Simulation summary

When a neutral argon interstitial defect in Ba6HfO8 (Fm-3m) (30-atom simulation cell) is calculated with DD-r2SCANH, the calculated max. energy gap near EF is 4.849 eV and the calculated electronic gap between occupied and empty levels is 4.849 eV.
We ran HSE06 on a two-dimensional structure of Pt2SSe3 and found that its calculated max. energy gap near EF is 2.095 eV and its calculated electronic gap between occupied and empty levels is 2.095 eV.
We ran HSE06 on a magnesium-for-aluminum substitution (site 2 of 3) in Al3AsGa2Sb4 (P1) (site fraction 1/12) and found that its calculated max. energy gap near EF is 1.016 eV and its calculated electronic gap between occupied and empty levels is 0.000 eV.
We ran PBEsol on a sodium-for-vanadium substitution in zircon-type LuO4V (I41/amd) (site fraction 1/6) (remark: doubtful) and found that its calculated max. energy gap near EF is 1.964 eV. Experimentally, undoped LuO4V (I41/amd) has a band gap of 3.87 eV (luminescence excitation spectra).
We ran r2SCAN on an erbium-for-indium substitution in As3Ga5InP3 (P3m1) (site fraction 1/4) and found that its calculated max. energy gap near EF is 0.522 eV and its calculated electronic gap between occupied and empty levels is 0.522 eV.
We ran r2SCAN on Se substituting for P (next to 4 Al) in InAl4P5 (I-4) (1 in 15) and found that its calculated max. energy gap near EF is 2.054 eV and its calculated electronic gap between occupied and empty levels is 0.000 eV.
We ran SG4 on rock-salt OSr and found that its calculated max. energy gap near EF is 3.144 eV and its calculated electronic gap between occupied and empty levels is 3.144 eV. Experiment gives it a band gap of 5.7 eV.
When Sr substituting for Mg in orthorhombic MgSiN2 (Pna21) (1 in 8) is calculated with PBEsol (remark: doubtful: the cell isn't fully relaxed), the calculated max. energy gap near EF is 3.538 eV and the calculated electronic gap between occupied and empty levels is 3.538 eV. Experiment gives undoped MgSiN2 (wurtzite-type superstructure, orthorhombic, Pna21) a band gap of 5.6 eV (powder, X-ray absorption and emission spectroscopy).
When Pt substituting for Al (site 1 of 3) in Al4CO4 (Cmc21) (1 in 24) is calculated with GW (G0W0@HSE06) (remark: doubtful), the calculated max. energy gap near EF is 2.860 eV.
We ran DSH on IO2 (P21/c) and found that its calculated max. energy gap near EF is 3.172 eV and its calculated electronic gap between occupied and empty levels is 3.172 eV.
When AgCl6Cs2Lu (Fm-3m) is calculated with HSE06, the calculated max. energy gap near EF is 5.343 eV and the calculated electronic gap between occupied and empty levels is 5.343 eV.
When a neutral sulfur monovacancy (site 5 of 5) in Mg2Pb2S5Sn (R3m) (30-atom simulation cell) is calculated with HISS, the calculated max. energy gap near EF is 0.887 eV and the calculated electronic gap between occupied and empty levels is 0.887 eV.
We ran HISS on Bi2MoO6 (P42/mnm) and found that its calculated max. energy gap near EF is 2.463 eV and its calculated electronic gap between occupied and empty levels is 2.463 eV. In experiments on Bi2MoO6 (orthorhombic gamma phase (Aurivillius), Pca21), the band gap is 2.73 eV (powder, UV-Vis diffuse reflectance).
We ran HSE06 on a neutral aluminum antisite on the gallium site (site 3 of 3) in AlGaPSb (P3m1) (48-atom simulation cell) and found that its calculated max. energy gap near EF is 0.262 eV and its calculated electronic gap between occupied and empty levels is 0.262 eV.
When a magnesium-for-vanadium substitution (site 1 of 2) in MnO6V2Zr (R3) (site fraction 1/8) is calculated with r2SCAN+rVV10, the calculated max. energy gap near EF is 0.354 eV and the calculated electronic gap between occupied and empty levels is 0.000 eV.
When Na substituting for Rb in RbKS (Pnma) (1 in 8) is calculated with HISS, the calculated max. energy gap near EF is 3.652 eV and the calculated electronic gap between occupied and empty levels is 3.652 eV.